Compound, Symmetry, Case, Functional, Remark, Result, experimental value
AgTi, P4/mmm, -, PET-OMat-S (machine-learned potential), -, formation energy 0.07 eV per atom, "AgTi (P4/nmm): formation enthalpy = -3.199 kJ/mol (powder, direct synthesis calorimetry)"
Bi8Se3, R-3m, -, r²SCAN+rVV10, -, lattice constant a 4.372 Å; lattice constant c 64.72 Å; density 8.875 g/cm³; mean distance to the nearest neighbour 2.994 Å, -
CH6BF4N3, R3m, pressurized to 4 GPa, HSE06+D3, -, change in volume -14.27 %, -
Al6SSe5, P3m1, (0001)-plane biaxial strain: +1.5%, LDA, -, calculated band gap 1.13 eV, -
fluorite-type O2Si, -, -, r²SCAN+D3(BJ), doubtful: it includes the strain energy of another functional's geometry, energy relative to the C2/m structure 1129 meV/atom, -
bromoform (CHBr3), P63, at 1.5 GPa, HSE06+D3, -, lowest optical phonon at the zone centre (negative if imaginary) 36.16 cm⁻¹, -
CrK3O8, I-42m, -, r2SCAN, -, net magnetic moment 0.08 μB per atom, -
C6H8N8Se8, C2/m, pressurized to 3 GPa, HSE06+D3(BJ), -, density of states within about 0.4 eV of the Fermi level 0.104 states/eV per atom, -
Ca3InNi8, R3m, pressurized to 10 GPa, PBEsol, -, density of states within about 0.4 eV of the Fermi level 0.766 states/eV per atom, -
cubic GeTe, -, pressurized to 4 GPa, PBEsol0, doubtful, calculated band gap 0.82 eV, "GeTe (amorphous) at ambient pressure: optical gap = 0.7 eV (298 K, Tauc gap)"
PtAg, R-3m, at 5 GPa, r2SCAN, -, change in volume -2.594 %, -
Ag2CdZn3Ga2S8, P1, -, HSEsol, -, calculated smallest direct gap 2.549 eV, -
AuIr3, I4/mmm, -, LDA, doubtful, mean Fermi velocity 3.847 10⁵ m/s, -
chalcopyrite P2SnZn, I-42d, -, SG4, -, volume 22.2 Å³ per atom, -
Ca4Bi2O, I4/mmm, +0.5% uniaxial strain along [100], PBEsol, -, mean electron effective mass 0.20 electron masses, -
ordered Mg0.2Cd0.8Se0.2Te0.8, R3m, -, r2SCAN, -, hole mass (harmonic mean over directions) 0.283 m_e, -
ordered AlSb0.25As0.75, Amm2, -, r²SCAN+D4, -, volume 24.2 Å³ per atom, -
PbZnSTe, I-4m2, on the lattice of PbCdSTe, r²SCAN+rVV10, -, calculated band gap 0.00 eV, -
Br6MgSn, P312, -, WC, -, volume 27.6 Å³ per atom, -
CsRbI2O6, Pm, -, HSE06, -, volume 20.1 Å³ per atom, -
ordered Cr4In0.5Ga0.5, P4/m, shear strain of +4.5% between the [110] and [001] directions, r²SCAN+SOC, -, "density of states within about 0.2 eV of the Fermi level 0.107 states/eV per atom; largest spin moment on one atom 2.346 μB; largest orbital moment on one atom, in size 0.010 μB", -
Be3HgS4, P-43m, -, LDA, without LO-TO splitting, highest zone-center phonon frequency 567 cm⁻¹, -
ordered Mg0.125Zn0.875O, Cm, (100)-plane biaxial strain: +1.6%, PBEsol, -, mean electron effective mass 0.17 electron masses, -
CoNi5, Cmmm, -, PBEsol, -, volume 10.4 Å³ per atom, -